{"formula": "Sr2CaNBi", "sg": "P4/mmm", "xc": "BLYP+D3", "formation energy per atom [eV atom⁻¹]": -1.30}
{"formula": "AlY₃La₄O₁₂", "sg": "P-1", "xc": "GGA-PBEsol", "mean atomic volume [Å³/atom]": 14.0}
{"formula": "C₄H₁₀Cl₂N₁₀Zn", "sg": "C2/c", "case": "at 16 GPa", "xc": "HSE", "remark": "doubtful", "me* [m_0]": 2.61}
{"formula": "ZrP₂O₆H₂", "sg": "P-3m1", "xc": "HSE06+D3", "a-axis lattice constant [angstrom]": 5.443, "theoretical density [g/cm3]": 2.946, "⟨dNN⟩ [angstrom]": 1.520, "shortest P–neighbor distance in the first coordination shell [angstrom]": 1.391, "longest P bond length in the first coordination shell [angstrom]": 1.515, "expt.": "a = 5.418, c = 5.579 Å (diffraction)"}
{"formula": "PuI₃", "sg": "P6₃/m", "xc": "GGA-PBEsol", "net magnetic moment μ [μ_B/atom]": 1.25}
{"formula": "CuLuO₃", "sg": "Pm-3m", "xc": "r²SCAN", "N(E) within ~0.2 eV of EF [states/eV per atom]": 0.195, "Voigt–Reuss–Hill shear modulus [GPa]": 93.55, "Hill-averaged Young's modulus [GPa]": 244.7, "elastic constant C11 [GPa]": 393.5, "elastic constant C12 [GPa]": 121.8, "elastic constant C44 [GPa]": 72.60}
{"formula": "V3Cr2", "sg": "R-3m", "xc": "SevenNet-l3i5 (machine-learned potential)", "B0 [GPa]": 216}
{"formula": "CuPt₅", "sg": "P-6m2", "xc": "GGA-PBEsol", "formation energy per atom [eV atom⁻¹]": 0.00}
{"formula": "Al₄InAs₄Sb", "sg": "R3m", "case": "-1% biaxial strain in the (0001) plane", "xc": "GGA-PBEsol", "mean atomic volume [Å³/atom]": 24.8}
{"formula": "HfCrRuAl", "sg": "F-43m", "case": "+2.4% biaxial strain in the (111) plane, other dimensions held", "xc": "rSCAN", "largest atomic spin magnetic moment [Bohr magnetons]": 3.330}
{"formula": "Ta₂Ge", "sg": "I4/mmm", "xc": "GGA-PBEsol", "N(E) within ~0.2 eV of EF [states/eV per atom]": 0.485, "average electron speed at the Fermi level [10⁵ m/s]": 5.371, "Voigt–Reuss–Hill shear modulus [GPa]": 96.45, "Hill-averaged Young's modulus [GPa]": 249.1, "elastic constant C11 [GPa]": 300.2, "elastic constant C12 [GPa]": 152.7}
{"formula": "NiFe₃Si₄", "sg": "R3", "xc": "r²SCAN", "net magnetic moment μ [μ_B/atom]": 0.27}
{"formula": "Fe₃Pt₂CoMn₂", "sg": "Amm2", "xc": "r²SCAN", "formation energy per atom [eV atom⁻¹]": -0.30}
{"formula": "ordered NbS₁.₅Te₀.₅", "case": "two-dimensional (2D) nanosheet, -1.6% uniaxial strain along a shortest lattice vector", "xc": "r²SCAN", "remark": "doubtful", "workfunction [eV]": 5.91}
{"formula": "rocksalt RbF", "xc": "GGA-PBEsol", "a-axis lattice constant [angstrom]": 5.607, "theoretical density [g/cm3]": 3.937, "⟨dNN⟩ [angstrom]": 2.803, "shortest F–neighbor distance in the first coordination shell [angstrom]": 2.803, "longest F bond length in the first coordination shell [angstrom]": 2.803, "expt.": "a = 5.63 Å (NaCl structure, x-ray diffraction), density = 3.74 g/cm³ (rock-salt)"}
{"formula": "Pt₅Cr", "sg": "P4/mmm", "xc": "GGA-PBEsol", "B0 [GPa]": 287}
{"formula": "HgSn₂Pb₂S₅", "sg": "Cm", "case": "+0.5% biaxial strain in the (001) plane", "xc": "r²SCAN", "mean atomic volume [Å³/atom]": 26.0}
{"formula": "Ag₂KPCl₆", "sg": "R3", "case": "+3% biaxial strain in the (0001) plane, other dimensions held", "xc": "vdW-DF2", "remark": "doubtful", "reciprocal of the direction-averaged inverse hole effective mass [m_0]": 1.948}
{"formula": "AlCoFe₂Sc₂", "sg": "C2/m", "case": "+1% biaxial strain in the (100) plane", "xc": "r²SCAN", "net magnetic moment μ [μ_B/atom]": 0.65}
{"formula": "CoFeTi₂Sb₂", "sg": "R3m", "xc": "MS2", "calculated bandgap [eV]": 0.00}
{"formula": "PbMn₄Sr₂Si₃", "sg": "Amm2", "xc": "GGA-PBEsol", "mean atomic volume [Å³/atom]": 18.4}
{"formula": "TaZr₂Hf₃N₆", "sg": "P3m1", "xc": "HSE", "formation energy per atom [eV atom⁻¹]": -1.66}
{"formula": "Zn7S3Se4", "sg": "Imm2", "case": "+1% biaxial strain in the (001) plane, other dimensions held", "xc": "HSE", "calculated direct band gap [eV]": 2.513}
{"formula": "Mo₂WS₂Se₂Te₂", "sg": "P3m1", "case": "P3m1 order with 8% unlike pairs", "xc": "HSE", "calculated bandgap [eV]": 0.00}
{"formula": "Os₉O₁₀", "sg": "P-1", "case": "on the lattice of Fe9O10", "xc": "MS0", "N(E) within ~0.4 eV of EF [states/eV per atom]": 0.515}
{"formula": "BiAgTe₂", "sg": "I-42d", "xc": "PET-OMat-S (machine-learned potential)", "formation energy per atom [eV atom⁻¹]": -0.08}
{"formula": "LuY₄P₅", "sg": "I4/m", "case": "+1% biaxial strain in the (001) plane", "xc": "HSE", "calculated bandgap [eV]": 0.00}
{"formula": "Sr₂SbI", "sg": "R-3m", "xc": "GGA-PBEsol", "B0 [GPa]": 24}
{"formula": "stannite Cu2HgGeS4", "sg": "I-42m", "case": "-2% biaxial strain in the (100) plane", "xc": "r²SCAN", "elastic strain energy [meV atom⁻¹]": 4.076, "mean in-plane stress σ∥ (positive = tensile) [GPa]": -1.657}
{"formula": "BiCu₂YO₂Se₂", "sg": "Cm", "xc": "HSE", "theoretical density [g/cm3]": 7.588, "⟨dNN⟩ [angstrom]": 2.384, "a-axis lattice constant [angstrom]": 16.52, "unit-cell edge length b [angstrom]": 5.504, "lattice constant c [angstrom]": 8.878, "angle between the a and c axes of the conventional cell [°]": 90.13}
{"formula": "AgC₂N₃", "sg": "Pnma", "case": "at 6 GPa", "xc": "M06-HF", "calculated bandgap [eV]": 10.15}
{"formula": "TaBiBa₂O₆", "sg": "Pmm2", "xc": "AM05", "remark": "doubtful: it includes the strain energy of another functional's geometry", "formation energy per atom [eV atom⁻¹]": -2.39}